{"formula": "MoOBr2", "sg": "No. 12", "case": "under 4 GPa pressure", "xc": "rev-vdW-DF2", "volume per atom [Å³/atom]": 19.6}
{"formula": "C6H16O14", "sg": "No. 2", "case": "under 4 GPa pressure", "xc": "HSE06+D3", "volume per atom [Å³/atom]": 6.5, "experimental value": "C6H16O14 (P-1) at ambient pressure: volume 7.50 Å³/atom (295 K, diffraction)"}
{"formula": "FeV2S6", "sg": "No. 12", "xc": "r²SCAN+D3(BJ)", "volume per atom [Å³/atom]": 16.9}
{"formula": "Lu3PBi2", "sg": "No. 164", "case": "under biaxial strain of -0.75% in the (0001) plane", "xc": "DFT-r2SCAN", "volume per atom [Å³/atom]": 26.4}
{"formula": "FeCo3", "sg": "No. 221", "xc": "DFT-r2SCAN", "volume per atom [Å³/atom]": 11.0}
{"formula": "Ba3SrNi2Sb2O12", "sg": "No. 115", "xc": "CHGNet 0.3.0 (machine-learned potential)", "volume per atom [Å³/atom]": 13.8}
{"formula": "BaRh3Cd2", "sg": "No. 191", "xc": "AM05", "volume per atom [Å³/atom]": 20.0}
{"formula": "HfZrSe10", "sg": "No. 38", "case": "under biaxial strain of -1.2% in the (001) plane", "xc": "r²SCAN+D3(BJ)", "volume per atom [Å³/atom]": 25.6}
{"formula": "HfNbSnS6", "sg": "No. 163", "xc": "rev-vdW-DF2", "volume per atom [Å³/atom]": 21.9}
{"formula": "HfAuF6", "sg": "No. 148", "xc": "DFT-PBEsol", "remark": "doubtful: it relaxed to a cell whose proportions differ from the given one's by over 8%", "volume per atom [Å³/atom]": 17.0}
{"formula": "H8NC3Cl", "sg": "No. 14", "case": "+2.4% strain applied along the [010] axis", "xc": "MACE-MPA-0 (machine-learned potential)", "volume per atom [Å³/atom]": 10.6, "experimental value": "unstrained H8NC3Cl (P21/c): volume 9.43 Å³/atom (293 K, diffraction)"}
{"formula": "K8NaLi3P4", "sg": "No. 44", "xc": "DFT-PBEsol", "volume per atom [Å³/atom]": 27.7}